Computed values

We ran PET-OMat-S+D3(BJ) (machine-learned potential) on S (P3221) (+1.5% uniaxial strain along [0001]) and found that its V/N is 23.6 Å³/atom. In experiments on unstrained S (Fddd), the volume is 25.52 Å³/atom (diffraction).

When Ni3N (P6322) (+3% biaxial strain in the (10-10) plane) is calculated with HISS, the calculated electronic band gap is 0.00 eV.

We ran PBEsol on Ni2In (Pnma, #62) and found that its ΔEf is -0.08 eV per atom.

When Zn6N (P-31m, #162) is calculated with PBEsol, the electronic density of states near the Fermi level (within about 0.2 eV) is 0.334 states/eV per atom.